CaFePN(100) surface (space group P4/nmm) (5.4 Å film) was studied in HSE06, where its calculated band gap equals 0.00 eV.

Within r2SCAN+SOC, LaIrIn4(001) surface (space group Pmma) (14.9 Å film) (remark: doubtful: it includes the strain energy of another functional's geometry) is found to have a surface energy of 0.91 J/m².

The neutral O interstitial in BaNi4Au8 (space group I4/mmm) (26-atom cell, from the pure elements) was studied in PBEsol (remark: doubtful: it relaxed to a cell whose proportions differ from the given one's by over 8%), where its formation energy equals -0.02 eV.

A substitutional Ge impurity at the Au site in AuIn2 (space group Fm-3m) (1 in 8) was studied in MACE-MPA-0 (machine-learned potential), where its substitution energy equals 0.97 eV.

A substitutional Hf impurity at the Zr site (18-fold site) in Zr2Ru12Si7 (space group P-6) (1 in 4) was studied in r2SCAN+SOC, where its density of states within about 0.4 eV of the Fermi level equals 0.763 states/eV per atom.

Within rVV10, a neutral vacancy on the Se sublattice (site 4 of 4) in Sn3Ge5Se5Te3 (space group Cm) (32-atom cell, from the pure elements) is found to have a formation energy of 2.19 eV.

Within optB88-vdW, IrRhCoCu(11-20) surface (space group P3m1) (7.9 Å film) (remark: doubtful: it includes the strain energy of another functional's geometry) is found to have a surface energy of 2.80 J/m².

Sr2CaPbSe4 (space group P2/m) was studied in r2SCAN, where its lattice constant a equals 7.553 Å, its lattice constant b equals 4.369 Å, its lattice constant c equals 7.590 Å, its density equals 5.192 g/cm³, its mean distance to the nearest neighbour equals 3.062 Å and its β of the conventional cell equals 109.4 °.

Within N12, Cu2C3S3 (space group P-1) is found to have a density of states within about 0.4 eV of the Fermi level of 0.251 states/eV per atom.

In3GaAs2Sb2 (space group C2/m) was studied in HSE06 (remark: doubtful: it includes the strain energy of another functional's geometry), where its formation energy equals -0.02 eV per atom.

Within OFR2, D0a MoNi3(001) surface (4.4 Å film) is found to have a work function of 4.92 eV.

Within r2SCAN, the (10-10) surface of SrMg2Ag2Sn2 (space group R-3m) (6.8 Å film) is found to have a work function of 3.86 eV.

A substitutional As impurity at the Si site in MgCu2SiS4 (space group Pmn21) (1 in 4) was studied in r2SCAN0 (remark: doubtful), where its calculated widest gap near the Fermi level equals 1.551 eV. Experimentally, undoped MgCu2SiS4 (Pmn21) has a band gap of 3.2 eV (powder, UV/Vis/NIR diffuse reflectance).

The (110) surface of SrLa2Ag (space group P4mm) (8.0 Å film) was studied in PBEsol, where its density of states within about 0.2 eV of the Fermi level equals 1.183 states/eV per atom.

Within HSE06, a substitutional In impurity at the Si site in Hf4SiN2 (space group Cmcm) (1 in 4) is found to have a density of states within about 0.4 eV of the Fermi level of 0.313 states/eV per atom.

Within PET-OMat-S (machine-learned potential), TaCoRu (space group Imma) is found to have a bulk modulus of 247 GPa.